DFT results

crystal; space group; case; measured; theory; remark; result
TiSn2S4Se2; P-3m1; -1.6% biaxial strain in the (0001) plane; -; PBE+D3(BJ); -; "E_strain 5.582 meV per atom; half-trace of the in-plane stress tensor (compression negative) -2.491 GPa"
HfGeSi4N8; Pm; +2.4% biaxial strain in the (001) plane, other dimensions held; -; GFN1-xTB (tight binding); -; "E_strain 13.52 meV per atom; half-trace of the in-plane stress tensor (compression negative) 7.203 GPa"
trigonal Hf2TiCN2; P3m1, trigonal; -; -; SevenNet-l3i5 (machine-learned potential); -; C44 144.9 GPa
monoclinic lutetium orthotantalate; Pc, monoclinic; -; -; MS2; -; theoretical electronic band gap 3.82 eV
cubic strontium zirconium titanium oxide Sr2ZrTiO6; Fm-3m, cubic; -; -; DFT (PBEsol); -; V/N 12.8 Å3/atom
monoclinic lanthanum lutetium tantalum oxide LaLuTa2O8; P2, monoclinic; -; -; DFT (PBE); -; "D_calc 8.402 g/cm³; nearest-neighbor distance averaged over all atoms 2.000 Å; length of lattice vector a 5.195 Å; unit-cell edge length b 5.714 Å; unit-cell parameter c 5.378 Å; β (conventional cell) 95.73 °"
rhombohedral Na2Li2OSe; R3m, rhombohedral; on the lattice of Na2Li2OTe; -; HSE06@PBE; -; theoretical electronic band gap 2.30 eV
rhombohedral potassium rubidium manganese oxide KRbMn2O3; R-3m, rhombohedral; at 3 GPa; -; PBEsol+U; -; net magnetization 1.37 μB/atom
trigonal W-Ti-Al compound WTiAl10; P312, trigonal; -3% uniaxial strain along [0001], other dimensions held; -; DFT (PBEsol); -; "E_strain 10.92 meV per atom; σ_uniaxial (tensile > 0) -7.386 GPa"
rhombohedral GeSi3; R3m, rhombohedral; -1% biaxial strain in the (0001) plane; -; GFN1-xTB (tight binding); -; V/N 22.2 Å3/atom
Pb5GeSi2; Cm; -; -; DFT-LDA; -; density of electronic states g(E) within roughly 0.2 eV on either side of the Fermi level 0.193 states/eV per atom
germanium(II) selenide; -; 2D sheet, -3% biaxial strain in its plane; -; PET-OMat-S (machine-learned potential); without LO-TO splitting; ω_max(Γ) 224 1/cm
cubic lutetium aluminum nitride Lu3AlN; Pm-3m, cubic; -; -; MACE-MPA-0 (machine-learned potential); -; V/N 20.0 Å3/atom
CsCu2Cl3; Cmcm; +3% biaxial strain in the (001) plane; unstrained CsCu2Cl3 (Cmcm): volume = 26.35 Å³/atom (diffraction); r2SCAN meta-GGA; -; V/N 27.2 Å3/atom
Sb2Se3; Pnma; +3% uniaxial strain along [010], other dimensions held; -; PET-MAD-S 1.6+D3(BJ) (machine-learned potential); -; "E_strain 5.015 meV per atom; σ_uniaxial (tensile > 0) 1.867 GPa"
monoclinic Pb7SSe3Te3; Cm, monoclinic; -; -; r2SCAN meta-GGA; -; heat of formation -0.58 eV/atom